First-principles data

## IrPdGeSi in Pm, #6
DFT (LDA) results
ρ_calc: 11.31 g/cm^3
mean NN distance: 2.420 Å
a-axis length: 5.471 Å
b: 3.525 Å
lattice parameter c: 6.083 Å
lattice angle β of the conventional cell: 90.10 deg

## NaYO2 in R-3m, #166
DFT-PBE results
static dielectric constant ε_0: 15.4

## 2H-WSe2 in P63/mmc, -1.6% biaxial strain in the (0001) plane
GFN1-xTB (tight binding) results
calculated minimum vertical band gap: 2.064 eV
lab value: unstrained WSe2 (P63/mmc): smallest direct gap 1.62 eV (spectroscopic ellipsometry)

## Sr2Mn2O5 in P4/mmm, #123, (100)-layered antiferromagnetic order
LAK results
remark: doubtful: it includes the strain energy of another functional's geometry
total energy relative to the ferromagnetically initialized calculation: 52.79 meV per Mn atom

## ordered Sn0.25Si0.25Ge0.5 in R3m, #160, -1% (0001) biaxial strain
GFN1-xTB (tight binding) results
mean atomic volume: 25.2 Å³ per atom

## Ge6S3SeTe2 in C2/m
DFT-r2SCAN results
E_f: -0.07 eV/atom

## ordered SrZr0.5Ti0.5O3 in Fm-3m, #225, +1% uniaxial strain parallel to [111]
PET-OMat-S (machine-learned potential) results
strain energy E_s: 0.868 meV/atom
uniaxial stress (+ tensile, − compressive): 2.066 GPa

## PdCo7 in Fmmm, #69
DFT-PBEsol results
magnetic moment per atom: 1.50 μB/atom

## GaSe, sheet
DFT-PBEsol results
E_vac − E_VBM: 5.88 eV

## Cu2HfVO4 in P4/mmm, #123
DFT-PBE results
magnetic moment per atom: 0.30 μB/atom

## cubic BP
r2SCAN+rVV10 results
G_VRH: 175.6 GPa
E_Hill: 393.4 GPa
elastic tensor component C11: 365.1 GPa
elastic tensor component C12: 76.27 GPa
elastic tensor component C44: 200.1 GPa
lab value: shear modulus 157 GPa (polycrystal, derived from nanoindentation modulus and X-ray bulk modulus), Young's modulus 324 GPa, C11 315 GPa (cubic, single crystal, 298 K), C12 100 GPa (zincblende, 298 K, Brillouin scattering), C44 160 GPa (zincblende, 298 K, Brillouin scattering)

## Nb2CPb in P63/mmc
PET-OMat-S (machine-learned potential) results
mean atomic volume: 16.7 Å³ per atom

## ordered In0.75Ga0.25S in P3m1, #156
revPBE+D3(BJ) results
harmonic average of the effective mass of holes over crystal directions: 0.315 m_e

## rock-salt InN in Fm-3m, #225, +1.5% (001) biaxial strain
DFT-PBEsol results
remark: doubtful
density of states within about 0.2 eV of the Fermi energy: 0.029 states/eV per atom

## YSbS3, nanosheet
revTPSS results
E_vac − E_VBM: 6.19 eV

## LiMgAs in F-43m
HSE06@PBE results
calculated band gap: 2.01 eV

## fcc Pd, +0.5% uniaxial strain parallel to [111]
DFT-PBE results
density of states within about 0.2 eV of the Fermi energy: 2.251 states/eV per atom
mean Fermi velocity ⟨v_F⟩: 2.739 10⁵ m/s
strain energy E_s: 0.193 meV/atom
uniaxial stress (+ tensile, − compressive): 0.811 GPa

## Si2GeO6 in C222, #21
DFT-r2SCAN results
calculated band gap: 5.36 eV

## LiFeAs in P4/nmm, spins ferromagnetic
DFT-PBE results
magnetic moment per atom: 0.11 μB/atom

## CdCl2 in R-3m, #166
HSE03 results
calculated band gap: 4.61 eV
lab value: band gap 6.4 eV (single crystal, near-normal-incidence reflectance)

## ScB5N6 in Amm2, #38
PBE+D3(BJ) results
remark: doubtful
harmonic average of the effective mass of holes over crystal directions: 1.310 m_e

## Mg2ZnO3 in P-3m1, #164
PBE0@PBE results
calculated minimum vertical band gap: 5.612 eV

## Ca2BiNbO6 in P4/mmm, #123
DFT-PBE results
a-axis length: 4.240 Å
lattice parameter c: 8.415 Å
ρ_calc: 5.248 g/cm^3
mean NN distance: 2.221 Å

## CrB-type NiB
r2SCAN+rVV10 results
remark: without LO-TO splitting
highest phonon wavenumber at q = 0 (without LO–TO splitting): 798 cm-1

## NiCuAl2 in Imm2, #44, -0.5% uniaxial strain parallel to [001]
DFT-PBEsol results
longest center-to-vertex distance in the Ni coordination polyhedron: 2.780 Å

## Pb2BiNbO6 in P4/mmm, #123
DFT-PBE results
E_f: -1.47 eV/atom

## ordered Ge2.5Si0.5N4 in I-4, #82, shear strain of +2.25% between the [100] and [001] directions
HSE06@PBE results
calculated minimum vertical band gap: 3.388 eV

## CuGaBr4, sheet, +1% biaxial strain in its plane
optB88-vdW results
strain energy E_s: 1.234 meV/atom
avg. in-plane σ_2D (tension > 0): 0.450 N/m

## ordered InP0.25As0.5Sb0.25 in Amm2, #38
MACE-MPA-0 (machine-learned potential) results
mean atomic volume: 30.4 Å³ per atom

## hexagonal LiZnSb in P63mc, #186, under 6 GPa pressure
HSE06@PBE results
calculated band gap: 0.90 eV

## ordered Sn0.25Ge0.125Si0.625 in Pm, #6, +4.5% (100) biaxial strain, out-of-plane dimension fixed
DFT-r2SCAN results
strain energy E_s: 50.23 meV/atom
mean in-plane stress (negative in compression): 6.796 GPa

## LuGa3 in Pm-3m
DFT-r2SCAN results
compression modulus: 77 GPa